Calculated properties

G0W0 with spin-orbit coupling gives ordered Mg0.5Zn0.5Te0.5Se0.5 (No. 160) a calculated Eg of 2.83 eV. DFT-r2SCAN predicts that Mn3Co3Ga2 (Pmmm) has a crystallographic density Dx of 7.82 g/cm3, a ΔE vs. competing phases of 41 meV/atom, an energy of cohesion of 3.90 eV atom⁻¹ and an electronic density of states at the Fermi level N(EF) of 0.53 per eV per atom. DFT-HSE06 gives PbZrO4 (I41/a) a calculated Eg of 2.94 eV. an independent-particle absorption spectrum (r2SCAN, shifted to HSE06's gap) predicts that Th3N4 (No. 166) has a calculated offset of the absorption edge above Eg of 0.74 eV, a Δn(589 nm) of 0.094 and a real part of the complex refractive index at 589 nm of 2.88. DFT-r2SCAN predicts that Ba(BF4)F (No. 11) has a formation energy from the elements of -3.65 eV atom⁻¹. DFT-r2SCAN predicts that the (001) surface plane of NaHg2In2 (No. 139) has a γ_surf of 0.48 J/m2. harmonic phonons (r2SCAN+U+rVV10, with PBEsol+U's Born charges) gives α-Cu(IO3)2 a softest zone-centre optic mode frequency (r²SCAN+U, negative when imaginary) of 72 1/cm, a highest Γ-point phonon frequency without LO-TO splitting (r2SCAN+U) of 803 1/cm, a lowest phonon frequency at cell-doubling wave vectors (r2SCAN+U, negative if imaginary) of 41 1/cm, an upper limit of the r²SCAN+U phonon spectrum of 809 1/cm, a centroid of the r2SCAN+U phonon DOS of 341 1/cm and an ω_upper/ω_lower of the lowest-lying phonon gap (r2SCAN+U, 1 if none) of 1.08. Ziman's formula (on r2SCAN's electron-phonon coupling, with PBEsol's spin-orbit correction) predicts that HfZr4C4 (No. 87) has a temperature coefficient of the phonon-limited resistivity at 300 K (r2SCAN, with any spin-orbit correction) of 0.485 % per K. DFT-r2SCAN predicts that the (211) surface plane of Th3Si2 (No. 127) has an E_vac − EF of 3.16 eV. G0W0 with spin-orbit coupling gives ScNbO4 (No. 63) a calculated Eg of 4.12 eV. As measured, ScNbO4 (P2/c) has an optical gap of 4.8 eV (from a fit with excitons, not a Tauc plot, at room temperature, by diffuse reflectance, on a powder). DFT-r2SCAN gives Zr2GeN (P63/mmc) a magnetization M of 0.00 Bohr magnetons per atom. DFT-r2SCAN gives GaAlN2 (P3m1) a crystallographic density Dx of 4.75 g/cm3, a ΔE vs. competing phases of 8 meV/atom and an energy of cohesion of 5.14 eV atom⁻¹. AMSET without the carriers' screening of phonons (r2SCAN's bands fitted to HSE06's, with spin-orbit coupling) gives CuGa2AsTe2 (No. 119) an n-type Seebeck coefficient S (10¹⁹ cm⁻³, 600 K, AMSET) of -222 uV/K and a polar optical phonon scattering rate of electrons in the pure crystal at 600 K of 14.9 per ps. revTPSS predicts that breithauptite (NiSb) (P63/mmc) has a V/N of 17.1 A^3/atom. In the lab, NiSb (P63/mmc) shows a volume of 17.22 Å³/atom (diffraction). DFT-HSE06 predicts that MgCd2Te3 (Cc) has a calculated direct band gap of 2.07 eV, a crystallographic density Dx of 5.02 g/cm3 and a ΔE vs. competing phases of 3 meV/atom. r2SCAN+rVV10 predicts that HfTeSe4 (P2/m) has a bulk modulus K of 32 GPa. ensemble Monte Carlo (on r2SCAN's valleys corrected by HSE06) predicts that stannite Cu2BeSnS4 has an electron drift velocity at 100 kV/cm of 1.02 10⁷ cm/s. r2SCAN+U gives LaYCr2O8 (No. 119) a magnetization M of 0.17 Bohr magnetons per atom. DFT-r2SCAN gives Ti3InC4 (No. 221) a magnetization M of 0.00 Bohr magnetons per atom. DFT-r2SCAN gives PbHg2O4 (No. 12) a V/N of 15.7 A^3/atom. DFT-r2SCAN gives TiVN (No. 157) a crystallographic density Dx of 5.59 g/cm3, a ΔE vs. competing phases of 88 meV/atom, an energy of cohesion of 5.98 eV atom⁻¹ and an electronic density of states at the Fermi level N(EF) of 0.44 per eV per atom. AMSET without the carriers' screening of phonons (r2SCAN's bands fitted to HSE06's, without spin-orbit coupling) gives chalcopyrite AgGaSe2 (temperature: 600, bands: hse06, carriers: holes, doping: 19) an AMSET hole drift mobility at T = 600 K of 13 cm² V⁻¹ s⁻¹, a μh (AMSET, 600 K, second-best axis) of 12 cm² V⁻¹ s⁻¹, a relative contribution of polar optical phonons to hole scattering in the pure crystal at 600 K of 91 %, a Fröhlich scattering rate for holes in the pristine material at 600 K of 144.7 per ps, a μh (p = 10¹⁹ cm⁻³, 600 K, AMSET) of 11 cm² V⁻¹ s⁻¹ and a hole conductivity σp from AMSET (10¹⁹ holes/cm³, 600 K) of 17 S/cm. DFT-r2SCAN gives the (20-23) surface plane of Ti4SiN3 (No. 194) a γ_surf of 1.98 J/m2. Meep, on r2SCAN gives Re2N (No. 194) (gap: HSE06, wavelength: 365, period: 100, width: 30, height: 250) a wire-grid polarizer transmittance at 365 nm of 42 %.